Computed values

Task: estimate the HSE06 result for Mo₁₀B₄AsP in #97 (uniaxially strained by +1% along [100]).
Answer: atomic volume 12.4 A^3/atom

Task: estimate the PBEsol+D3 result for CaCuBi in #186 (remark: doubtful: it includes the strain energy of another functional's geometry).
Answer: relative energy vs. the P63/mmc polymorph -18.02 meV atom⁻¹

Q: What does r²SCAN give for LaNiO3 in Pm-3m?
A: The atomic volume is 11.0 A^3/atom.
In the lab, LaNiO3 (R-3c) shows a volume of 11.25 Å³/atom (diffraction).

Task: estimate the r²SCAN result for MnNiZn₆ in #139 (external pressure of 12 GPa).
Answer: DOS within ~0.4 eV of E_F 0.311 states/eV per atom and largest atomic spin magnetic moment 3.109 μ_B

Task: estimate the PET-OMat-S (machine-learned potential) result for BeCd₆S₇ in #160 (remark: without LO-TO splitting).
Answer: highest phonon wavenumber at q = 0 (without LO–TO splitting) 594 1/cm

Q: What does SevenNet-l3i5 (machine-learned potential) give for SrCuSe₂ in #63 (-2.4% biaxial strain parallel to (001))?
A: The E(ε) − E(0) is 7.100 meV atom⁻¹ and the half-trace of the in-plane stress tensor (compression negative) is -1.879 GPa.

Task: estimate the PBEsol result for TlUF₆ in #148 (remark: without LO-TO splitting).
Answer: highest phonon wavenumber at q = 0 (without LO–TO splitting) 590 1/cm

Task: estimate the LDA (VWN) result for L12 Fe₃Ga (ε = +1.5% along [111], all other strain components zero).
Answer: DOS within ~0.2 eV of E_F 0.617 states/eV per atom, mean magnitude of the group velocity on the Fermi surface 2.552 10⁵ m/s, spin polarization near the Fermi level -1.81 % and largest atomic spin magnetic moment 2.294 μ_B
When unstrained Fe3Ga (Fm-3m) is measured, the ordered moment is 2.18 μB (for Fe, 298 K, site D).

Q: What does HSE06 give for CdNb₂O₆ (cadmium metaniobate) in #12 (-3.6% biaxial strain in (001), no Poisson relaxation)?
A: The calculated minimum direct band gap is 4.691 eV and the median optical excitation energy is 9.294 eV.

Q: What does SCAN give for NaTi₂Cl₆ in #162?
A: The magnetic moment is 0.33 Bohr magnetons per atom.

Q: What does r2SCAN+rVV10 give for CBr₂Se₄ in #33 (uniaxially strained by -0.75% along [010])?
A: The calculated E_gap is 1.76 eV.

Task: estimate the PBEsol result for Ruddlesden-Popper Sr2SnO4 in I4/mmm (-3% uniaxial strain along [110], other dimensions held).
Answer: E(ε) − E(0) 8.957 meV atom⁻¹ and uniaxial stress (+ tensile, − compressive) -6.481 GPa